1. monoclinic ordered Cd₀.₆Hg₀.₂Mg₀.₂Se (space group Cm): r2SCAN meta-GGA ρ 5.587 g/cm^3, avg. NN distance rNN 2.622 Å, unit-cell parameter a 7.475 Å, cell length b 21.60 Å, unit-cell edge length c 7.476 Å, β (conventional cell) 109.5 deg
2. trigonal Bi₃Te₂Se (space group P3m1), neutral bismuth vacancy (site 4 of 6), 36-atom supercell, elemental reference states: PBE+D4 (remark: doubtful: it includes the strain energy of another functional's geometry) formation enthalpy 2.3 eV
3. NaLiAl2O4 (space group C2/m): DFT (PBEsol) enthalpy of formation -2.7 eV per atom
4. tetragonal Ir-Ni-Cu-Al compound IrNiCuAl₃ (space group P4mm): SevenNet-0 (machine-learned potential) (remark: doubtful: it relaxed to a cell whose proportions differ from the given one's by over 8%) average volume per atom 13 Å³/atom
5. NiTeSe (space group P3m1), neutral Se-on-Te antisite, 27-atom cell, from the pure elements: optB88-vdW (remark: doubtful: it includes the strain energy of another functional's geometry) formation enthalpy -0.4 eV
6. orthorhombic Al₃As₂Sb (1 0 0) (space group Imm2), 4.1 Å thin film: HSE06 hybrid DFT CBM depth below vacuum 3.4 eV
7. NbMo2TaS8 (space group P-6m2): DFT-LDA average DOS within approximately ±0.4 eV of the Fermi level 0.348 states/eV per atom
8. rhombohedral ordered AlP₀.₂As₀.₈ (space group R3m), neutral aluminum vacancy (site 5 of 5), 30-atom supercell, elemental reference states: DFT (PBE) formation enthalpy 4.1 eV
9. tetragonal Mo-Fe-Pt compound MoFePt₂ (space group P4/mmm): MACE-MPA-0 (machine-learned potential) Voigt–Reuss–Hill shear modulus 121.5 GPa, Hill-averaged Young's modulus 314.1 GPa, elastic constant C11 444.7 GPa, elastic constant C12 136.2 GPa, elastic constant C13 173.3 GPa, elastic constant C33 411.7 GPa
10. antifluorite magnesium silicide (1 1 1), 18.3 Å thin film: HSE06@PBE computed Eg 0.8 eV; vs measured: bulk Mg2Si (Fm-3m): band gap = 0.78 eV (optical indirect gap)
11. orthorhombic Pd-Ni compound PdNi (1 0 0) (space group Pmmn), 8.1 Å thin film: DFT (PBE) work function φ 4.6 eV
12. tetragonal sodium manganese phosphide (NaMnP) (space group P4/nmm): DFT-LDA average DOS within approximately ±0.2 eV of the Fermi level 0.593 states/eV per atom, degree of spin polarisation around EF -36.83 %, largest atomic spin magnetic moment 1.376 μB; vs measured: ordered moment = 3.65 μB (PbFCl type, for Mn, extrapolated to 0 K)